DFT results

The (110) surface of anatase HfO2 (I41/amd) (5.6 Å film) was studied in HSE06@PBE, where its computed band gap equals 5.51 eV. Experimentally, bulk HfO2 (phase not stated) has a band gap of 5.9 eV. A neutral Cl antisite on the Mo site (site 2 of 6) in Li₂Mo₆P₃Cl₃ (Pm) (28-atom host supercell) was studied in PBEsol (remark: doubtful), where its total spin moment m_s of the cell equals 0.003 μB and its largest atomic spin magnetic moment equals 0.000 μB. the Ta₂WSi₆(001) surface (C222) (6.5 Å thick film) was studied in PBEsol, where its mean nearest-neighbour distance equals 2.562 angstrom, its slab thickness between the outermost nuclei equals 4.479 angstrom and its shortest interatomic distance d_min equals 2.523 angstrom. Within HSE06@PBE, the (100) surface of Zn2SeTe (Pmn21) (6.2 Å film) is found to have an ionization potential of 6.19 eV. Within PBEsol+SOC, a (001)-oriented film of RhGe (t ≈ 10 Å, outermost Ge atoms replaced with Sb) is found to have a DOS near E_F (about ±0.2 eV) of 0.509 states/eV per atom. Within PBEsol, the beta-NiAs₂(010) surface (11.5 Å thick film) is found to have a surface formation energy of 1.19 J m-2. Within r2SCAN, I incorporated on the Te sublattice (site 2 of 3) in Cd₅HgS₃Te₃ (P3m1) (1 out of 9) is found to have a computed occupied-unoccupied gap of 0.000 eV. A (110)-oriented film of Cu (t ≈ 9 Å, outermost Cu atoms replaced with Au) was studied in r2SCAN, where its computed band gap equals 0.00 eV. Within rVV10, a 2D sheet of Mo₂S₃Se (Pm) (2 layers thick) is found to have an energy of cleavage of 0.48 J m-2. MgSiTe3 (R3m) was studied in rev-vdW-DF2 (remark: doubtful: it includes the strain energy of another functional's geometry), where its E_form equals -0.19 eV/atom. KSn₂Cl₅ (I4/mcm) was studied in SCAN (remark: doubtful: it includes the strain energy of another functional's geometry), where its E_form equals -1.42 eV/atom. Within PBE, the PdNiSi₂(010) surface (P2₁/m) (3.4 Å thick film) is found to have an electron work function of 4.57 eV. Within PET-OMat-S+D3(BJ) (machine-learned potential), InGaAlN3 (Cm) is found to have a cell volume per atom of 12.4 A^3/atom. the Sc₂InN₃(001) surface (Immm) (14.4 Å thick film) was studied in PBEsol, where its ionization potential equals 3.72 eV. Within PBE, the β-Sn(001) surface (I4₁/amd) (6.5 Å thick film) is found to have a DOS near E_F (about ±0.4 eV) of 0.548 states/eV per atom. CuPt-ordered Ga₂PAs (R3m) was studied in HSE06@PBE, where its computed band gap equals 1.49 eV. Experiment gives Ga2PAs (alloy, F-43m) a band gap of 2.0 eV (300 K). InTe (R3m) was studied in PBE+D3, where its computed occupied-unoccupied gap equals 0.119 eV. Within HSEsol, CuGaI₄ (I-4) is found to have a computed maximum gap around the Fermi energy of 2.864 eV and a computed occupied-unoccupied gap of 2.864 eV. The (010) surface of CrF2 (P21/c) (6.9 Å film) was studied in PBEsol, where its surface formation energy equals 0.89 J m-2. the H₄NBr(110) surface (P-43m) (14.0 Å thick film) was studied in TPSS (remark: doubtful: it includes the strain energy of another functional's geometry), where its surface formation energy equals 0.13 J m-2. the Ta₂ZrN₃(10-10) surface (P-62m) (13.7 Å thick film) was studied in r2SCAN, where its DOS near E_F (about ±0.2 eV) equals 0.335 states/eV per atom. A neutral B interstitial in WC-type NbN (P-6m2) (under -0.8% of biaxial strain in the (0001) plane, 36-atom cell, N-rich) was studied in PBE, where its defect formation energy equals 4.41 eV. ZnCd₂Se₂Te (P3m1) was studied in PBEsol, where its computed maximum gap around the Fermi energy equals 0.445 eV and its computed occupied-unoccupied gap equals 0.445 eV. Within PBE+D3(BJ), Pb incorporated on the In sublattice (site 2 of 6) in In₆Te₃Se₂S (P3m1) (1 out of 24) (remark: doubtful: the moment doesn't fit the electron count, so bands are partly filled on this k-mesh) is found to have a total spin moment m_s of the cell of 0.556 μB and a largest atomic spin magnetic moment of 0.076 μB.